Simulation summary

PuNTe (P4/nmm), under biaxial strain of +2% in the (001) plane by PBEsol+SOC -> net spin moment 1.03 μB/atom
Mo2V3Al2 (R-3m) by HSE12s -> calculated electronic band gap 0.00 eV
EuGe2-type barium disilicide, under biaxial strain of -0.75% in the (11-20) plane by DFT (PBEsol) -> atomic volume 24.2 A^3/atom [experiment: unstrained BaSi2 (P-3m1): volume 25.20 Å³/atom (diffraction)]
Ru3FeCa2Si2P2 (Ima2) by DFT (PBEsol) -> N(E) within ~0.4 eV of EF 0.532 states/eV per atom, ΔE relative to the C2 configuration -3.748 meV/atom
Hf3S5Te (P3m1) by OFR2 -> N(E) within ~0.2 eV of EF 0.202 states/eV per atom
ScPtAuCu (Pmmm) by rMS-RPBEl -> formation energy from the elements -0.64 eV atom⁻¹
Pb4CdSe5 (I4/mmm) by AM05 (remark: doubtful: the gap is so narrow that the bands may be inverted) -> directionally averaged hole effective mass (harmonic mean) 0.210 m_0
NaCl-type indium(III) arsenide by DFT (PBEsol) -> ν (Hill average) 0.324, longitudinal sound velocity vl (polycrystalline) 4.003 km/s, isotropic aggregate VS 2.045 km/s, Debye temperature from elastic constants 241.6 K [experiment: InAs (F-43m): Poisson's ratio 0.3, longitudinal speed of sound 4.35 km/s, transverse speed of sound 2.35 km/s; InAs (zincblende, F-43m): Debye temperature 251 K (0 K, from elastic constants)]
SrRaSTe (R3m), with the lattice vectors of BaSrSTe by hybrid DFT (HSE06) -> calculated electronic band gap 2.40 eV
Cu3V (P63/mmc) by DFT-LDA -> atomic volume 11.6 A^3/atom
Nb4Ta2As3N3 (Cm) by SOGGA (remark: doubtful: it includes the strain energy of another functional's geometry) -> formation energy from the elements -0.72 eV atom⁻¹
Ga6InP7 (I-4m2), under biaxial strain of +2% in the (110) plane by DFT (r2SCAN) -> calculated Eg (direct) 1.671 eV
RbCaH3 (Pm-3m), +1.6% biaxial strain in the (001) plane by DFT-LDA (remark: doubtful) -> directionally averaged hole effective mass (harmonic mean) 1.498 m_0
BaCaNH (P63mc) by DFT (r2SCAN) -> average electron effective mass 2.90 m_0
CaAg2Cl4 (C2/m) by GFN1-xTB (tight binding) (remark: doubtful: it relaxed to a cell whose proportions differ from the given one's by over 8%) -> isotropic aggregate VS 1.496 km/s, Debye temperature from elastic constants 175.0 K
Sb4Ta2O11 (P-1), (001)-plane biaxial strain: +3%, cell clamped out of plane by DFT (r2SCAN) (remark: doubtful: a label or description may not fit the structure that was computed) -> longest Sb bond length in the first coordination shell 2.745 angstrom
PdNb5TiTa (Immm), -2.4% [100] uniaxial strain by BEEF-vdW -> N(E) within ~0.2 eV of EF 1.339 states/eV per atom, strain energy Es 3.821 meV/atom, tension-positive uniaxial stress -2.937 GPa
La2GaAl2Pb (P-6m2) by DFT (r2SCAN) -> density 6.425 g cm⁻³, mean nearest-neighbour distance 2.856 angstrom, a-axis lattice constant 4.497 angstrom, unit cell dimension c 8.983 angstrom, mean distance d_avg of the 3 nearest atoms from the Pb site 2.596 angstrom
tin(II) telluride (Pnma), under biaxial strain of +2.4% in the (100) plane by r2SCAN+rVV10 -> calculated Eg (direct) 0.804 eV [experiment: unstrained SnTe (rock salt, Fm-3m): band gap 0.18 eV]
ScGeBiTe4, 2D form by GLLB-SC -> directionally averaged hole effective mass (harmonic mean) 0.455 m_0
AgRbCsSb (P21/m) by rSCAN -> average electron effective mass 0.48 m_0
ordered Ta1.5Nb0.5O3 (P-1) by DFT (r2SCAN) -> directionally averaged hole effective mass (harmonic mean) 1.414 m_0
CrLaB4 (Cmmm) by PET-OMat-S (machine-learned potential) -> atomic volume 10.8 A^3/atom
RbKCs2S6 (Cm) by DFT (PBEsol) (remark: without LO-TO splitting) -> highest-frequency Γ mode without LO–TO splitting 464 cm⁻¹
tungsten carbide (P4/nmm) by r2SCAN-L -> atomic volume 10.6 A^3/atom [experiment: WC (P-6m2): volume 10.38 Å³/atom (300 K, diffraction)]
Pt2CeP2 (I4/mmm) by DFT (PBEsol) -> N(E) within ~0.2 eV of EF 1.207 states/eV per atom
ScAlCl6, sheet, +1.5% biaxial strain in its plane by DFT (r2SCAN) -> strain energy Es 1.926 meV/atom, avg. in-plane σ2D (tension > 0) 0.637 N/m
Ag2W2NbTi3 (Pmm2), 3 GPa by hybrid DFT (HSE06) -> atomic volume 16.5 A^3/atom
GaVF3 (Pm-3m), under biaxial strain of +2% in the (001) plane by PBEsol+DMFT -> largest screened d-shell local moment in the paramagnetic phase 2.951 Bohr magnetons, maximum instantaneous local moment of a d shell 2.991 Bohr magnetons
C4H4FN3O (P21/c), 2 GPa by DFT-LDA -> average electron effective mass 3.07 m_0
Zr3InN (Pm-3m), -2% uniaxial strain along [001] by AM05 -> atomic volume 18.0 A^3/atom
copper germanium telluride (Immm) by SOGGA -> N(E) within ~0.2 eV of EF 0.461 states/eV per atom